First-principles data

With PBEsol, we obtain for PbSb2O6-type SrSb2O6 (space group P-31m) (remark: without LO-TO splitting) a highest zone-center phonon frequency of 648 cm⁻¹.
Calculations on CuAl3 (space group Cmmm) with PET-OMAD-S (machine-learned potential) (remark: without LO-TO splitting) yield a highest zone-center phonon frequency of 392 cm⁻¹.
Calculations on hcp Ag (space group P6_3/mmc) (uniaxially strained by +1% along [1-100]) with SCC-DFTB (tight binding) (remark: without LO-TO splitting) yield a highest zone-center phonon frequency of 105 cm⁻¹.
With PW91, we obtain for ScGaAl2N4 (space group P-42m) (+1.2% biaxial strain in the (001) plane) (remark: without LO-TO splitting) a highest zone-center phonon frequency of 683 cm⁻¹.
With PET-MAD-S 1.6 (machine-learned potential), we obtain for CaSnN2 (space group R-3m) (remark: without LO-TO splitting) a highest zone-center phonon frequency of 822 cm⁻¹.
Calculations on PtNiAl3 (space group P3m1) with PET-OMat-S (machine-learned potential) (remark: without LO-TO splitting) yield a highest zone-center phonon frequency of 370 cm⁻¹.
With PBE, we obtain for c-BP (at a pressure of 20 GPa) (remark: without LO-TO splitting) a highest zone-center phonon frequency of 885 cm⁻¹. When BP (zinc blende, F-43m) at ambient pressure is measured, the highest zone-centre phonon is 794 cm⁻¹ (300 K, Raman scattering).
Calculations on L10 PtZn (at a pressure of 5 GPa) with optB88-vdW (remark: without LO-TO splitting) yield a highest zone-center phonon frequency of 204 cm⁻¹.